First-principles data

Within DFT-r2SCAN, Mg₈FeIn₇F₄₀ in C2, no. 5 is found to have a volume of 12.9 Å³/atom.

Within DFT-r2SCAN, Li₄Mn₃Fe₃Nb₂O₁₆ in P1, no. 1 is found to have a volume of 10.4 Å³/atom.

BaGa2As2 in P21/c was studied in DFT-r2SCAN, where its volume equals 26.0 Å³/atom. Experiment gives BaGa2As2 (P21/c) a volume of 25.62 Å³/atom (200 K, diffraction).

Within DFT-PBEsol, MgNi₃C in Pm3̄m, no. 221 is found to have a volume of 10.7 Å³/atom.

Within HSEsol, Zn₂GaPN₄ in I4̄, no. 82 is found to have a volume of 10.4 Å³/atom.

Within DFT-r2SCAN, Fe₁₅CoP₆₄ in C2, no. 5 is found to have a volume of 14.1 Å³/atom.

Within r2SCANh, Ba₁₆Te₇SeO₄₀ in P1̄, no. 2 is found to have a volume of 15.6 Å³/atom.

CaAgBi₂ in P4/nmm, no. 129 was studied in r2SCAN+rVV10, where its volume equals 26.7 Å³/atom.